Computed values

Ba5Co2SbO10 (P1, #1) by PBE+U -> largest spin moment on one atom 2.540 μB
Mn3SSe2 (C2/m, #12) by GGA-PBEsol (remark: doubtful) -> formation energy -0.36 eV/atom
rutile tin dioxide by GGA-PBE -> electron effective mass 0.19 m_e [measured: electron mass 0.3 m_e (density-of-states)]
Sr2ZrTiO6 (P4/mcc, #124) by SevenNet-0 (machine-learned potential) -> volume 13.3 Å³/atom
lithium metagermanate (Cmc21, #36) by GGA-PBE -> volume 11.0 Å³/atom [measured: volume 10.66 Å³/atom (diffraction)]
GeSi4C5 (P3m1) by GGA-PBEsol -> lowest optical phonon at the zone centre (negative if imaginary) 133.7 cm⁻¹
paraelectric antimony sulfoiodide, +1.2% [010] uniaxial strain by DFT-LDA (remark: doubtful) -> hole mass (harmonic mean over directions) 0.428 m_e
In4C2TeSe (R3m, #160) by PBE+D3(BJ) -> calculated band gap 0.00 eV
As2O5 (Fdd2), -1.2% biaxial strain in the (100) plane by MACE-MPA-0 (machine-learned potential) -> energy relative to the unstrained cell 0.584 meV/atom, mean in-plane stress, positive in tension -0.474 GPa
BaPbTi2O6 (Amm2, #38), (001)-plane biaxial strain: -0.75% by GGA-PBE -> energy relative to the unstrained cell 1.443 meV/atom, mean in-plane stress, positive in tension -2.400 GPa
lead titanate (R3m, #160) by MACE-MPA-0 (machine-learned potential) -> volume 13.0 Å³/atom [measured: PbTiO3 (P4mm): volume 12.67 Å³/atom (158 K, diffraction)]
β-gallium selenide by r²SCAN+D3(BJ) -> energy relative to the P-6m2 structure -0.02 meV/atom